Computed values

LiSrLaSe₃ (Imm2, #44) | r2SCAN+rVV10 | volume: 28 Å³ per atom
HgZn(AsO₄)(OH) (Pnma, #62) | r2SCAN+rVV10 | volume: 11 Å³ per atom [lab value: volume 11.56 Å³/atom (295 K, diffraction)]
Rb₂ZrBr₂Cl₄ (I4/m, #87) | r2SCAN+rVV10 | volume: 30 Å³ per atom
ScVN₂ (P6₃/mmc, #194) | DFT (r2SCAN) | volume: 10 Å³ per atom
RbBaNiH₆ (F4̄3m, #216) | DFT (r2SCAN) | volume: 14 Å³ per atom
Y6PtI10 (P-1) | r2SCAN+rVV10 | volume: 37 Å³ per atom
Zr₂Pb₂C (P3̄m1, #164) | r2SCAN+rVV10 | volume: 22 Å³ per atom
rubidium tellurite (Rb₂TeO₃) (P3̄, #147) | DFT (r2SCAN) | volume: 23 Å³ per atom [lab value: Rb2TeO3 (C2/m): volume 22.73 Å³/atom (diffraction)]
CuZn₂GaTe₄ (P4̄2m, #111) | hybrid DFT (HSE06) | volume: 28 Å³ per atom
LaN₃ (C2/m, #12) | DFT (r2SCAN) | volume: 17 Å³ per atom
tantalum dioxide (TaO₂) (C222₁, #20) | r2SCAN+rVV10 | volume: 12 Å³ per atom [lab value: TaO2 (I41/a): volume 11.31 Å³/atom (diffraction)]
Ti₂₈Al₁₆N₁₇ (P3m1, #156) | DFT (r2SCAN) | volume: 13 Å³ per atom
YAs₂P₃ (P1̄, #2) | DFT (r2SCAN) | volume: 22 Å³ per atom
Tl3Ag2BiTe4 (C2/m) | r2SCAN+rVV10 | volume: 31 Å³ per atom
ScAu₂ (I4/mmm, #139) | DFT (PBE) | volume: 19 Å³ per atom
Ra₂PdZrO₆ (R3m, #160) | DFT (r2SCAN) | volume: 15 Å³ per atom